First-principles data

- Sc4SiS2 (space group Cmcm): r²SCAN calculated band gap Eg 0.0 eV
- stibnite (Sb2S3): r2SCAN+rVV10 formation energy per atom -0.3 eV/atom [measured: formation enthalpy = -141.8 kJ/mol (298 K)]
- GaFe4Mn(10-10) surface (space group P3m1): r²SCAN surface formation energy 2.0 J/m^2
- cristobalite-like GeSe2 (space group I-42d), phosphorus interstitial: the study of a defect in DD-RSH-CAM (with r2SCAN+rVV10's lattice and size correction) donor level below the CBM (DD-RSH-CAM) 1.68 eV, DD-RSH-CAM acceptor ionisation energy of the defect, measured from the valence band edge 1.32 eV, DD-RSH-CAM energy separation between the deepest defect level and the nearer of the VBM and CBM 1.32 eV
- PbTeO4 (space group Pbcn): r²SCAN theoretical density 6.94 g/cm³, decomposition energy ΔEd (compound minus competing phases) 10 meV per atom, E_coh per atom 3.93 eV/atom
- Zn3Se2S (space group Cc): r²SCAN theoretical density 4.94 g/cm³, decomposition energy ΔEd (compound minus competing phases) 5 meV per atom, E_coh per atom 2.96 eV/atom
- Rh2NaSb (space group Fm-3m): r2SCAN+rVV10 magnetization M 0.0 μB per atom
- Ni7Si3(20-1) surface (space group C2/m), NSP calculation: r²SCAN surface formation energy 2.0 J/m^2
- Cd5TeSe4 (space group P3m1), interstitial C: r2SCAN+rVV10, against HSE06's band edges donor energy level below the bottom of the conduction band 0.28 eV, acceptor level above the VBM 0.57 eV, deepest defect transition level, from the nearer of the VBM and CBM 0.28 eV
- Zr8C3N4 (space group I4/mmm): r²SCAN B0 225 GPa
- InAu2Y2(001) surface (space group P4/mbm), slab: large: RPBE DFT (RPBE) adsorption energy for H* -0.701 eV
- W3B2 (space group I41/amd): r²SCAN theoretical density 16.59 g/cm³, decomposition energy ΔEd (compound minus competing phases) 28 meV per atom, E_coh per atom 7.54 eV/atom, DOS(EF) 0.46 per eV per atom
- In3Zr10Sb3 (space group P-62m): r2SCAN+rVV10 elongation of the equilibrium morphology 1, flatness of the equilibrium crystal shape 1.04, area fraction of the dominant facet family in the Wulff shape 30 %, mean surface energy of the equilibrium morphology 1.78 J/m^2, energy of formation for a particle 5 nanometres in size -0.319 eV/atom, sphericity of the equilibrium crystal shape 0.97
- BeRu2Ta (space group Fm-3m): r²SCAN shear modulus μ 85 GPa, Young's modulus of elasticity 230 GPa
- W3Ta (space group Fm-3m): r2SCAN+rVV10 shear modulus μ 132 GPa, Young's modulus of elasticity 345 GPa
- Co2Sc (space group Fd-3m): r²SCAN theoretical density 6.59 g/cm³, decomposition energy ΔEd (compound minus competing phases) -49 meV per atom, E_coh per atom 4.77 eV/atom, DOS(EF) 0.98 per eV per atom
- Zn3BO7P (space group Pna21): r²SCAN ε∞ (r2SCAN) 3.18
- Y2CaO4 (space group Pnma), carriers: both: HSE min[E_CB2(k) − E_CB1(k)] for k near the CBM (HSE06, up to 5 eV) 0.39 eV, smallest principal hole effective mass (HSE06) 1.70 m₀, HSE06 hole effective mass along the heaviest direction 6.43 m₀, assured DOS mass md* for holes from HSE06 3.13 m₀, Nv*K* for holes (HSE06) 1.3, assured hole Fermi surface complexity factor (HSE06) 1.3
- TaXe8I7F56 (space group I4): r2SCAN+rVV10 formation energy per atom -1.6 eV/atom
- YCoC6N6 (space group P63/mmc), beryllium interstitial: r²SCAN relaxation volume of one Be interstitial -5.2 Å^3, Be-induced change in net cell magnetic moment (one atom added) 0.00 μB
- Fe2Th2Ge2N (space group C2/m): r²SCAN theoretical density 9.78 g/cm³, decomposition energy ΔEd (compound minus competing phases) 121 meV per atom, E_coh per atom 5.55 eV/atom, DOS(EF) 0.48 per eV per atom
- AgZrMg(001) surface (space group P4/nmm): r²SCAN adsorption energy of intact H2O (r²SCAN) -0.62 eV
- PbBi2S4 (space group R-3m): r2SCAN+rVV10 average volume per atom 26 A^3/atom [measured: PbBi2S4 (Pnma): volume = 25.19 Å³/atom (diffraction)]
- WNiO4 (space group P2/c): r2SCAN+U, with HSE06's ε∞ static relative permittivity 15 [measured: static permittivity = 17.4 (298 K, eps11, at 5-500 kHz)]
- Ru5Ni (space group P-62m): r²SCAN average volume per atom 13 A^3/atom
- V8InZn16Bi7O48 (space group P1): r²SCAN shear modulus μ 34 GPa, Young's modulus of elasticity 91 GPa
- inverse perovskite InEr3N(211) surface: r²SCAN surface formation energy 1.5 J/m^2
- Ba3O (space group Cmme): r2SCAN+rVV10 average volume per atom 54 A^3/atom
- trigonal Bi2Mg3: r²SCAN average volume per atom 28 A^3/atom
- PbZrF6 (space group Cmme): G0W0@r2SCAN (with r2SCAN's spin-orbit coupling added) calculated min. direct gap (G0W0, incl. SOC) 7.73 eV, calculated G0W0+SOC direct–fundamental gap difference 0.11 eV
- W15PtC16 (space group Fmm2): r²SCAN average volume per atom 10 A^3/atom
- Cu2SiSeS2 (space group Cmc21), (100) surface: r²SCAN surface formation energy 0.3 J/m^2